compound  space group  method  mean atomic volume [Å^3/atom]  experimental value
PbBr2  Cmce  rev-vdW-DF2  36.2  PbBr2 (Pnma): volume = 30.34 Å³/atom (diffraction)
Ga3AlP2As2  Cm  PBEsol  21.4  -
Al3GaPSb3  Amm2  PBEsol  26.9  -
ordered AlP0.5As0.5  Pmc21  vdW-DF  23.0  -
Ag4BrCl3  Pm-3m  PBE  22.8  -
Fe5Ni  Cmmm  SevenNet-l3i5 (machine-learned potential)  11.7  -
ordered Si1.5Ge0.5C  P3m1  PBEsol  13.7  -
Ge3Sn2SiN8  Pm  PET-OMat-S+D3(BJ) (machine-learned potential)  13.3  -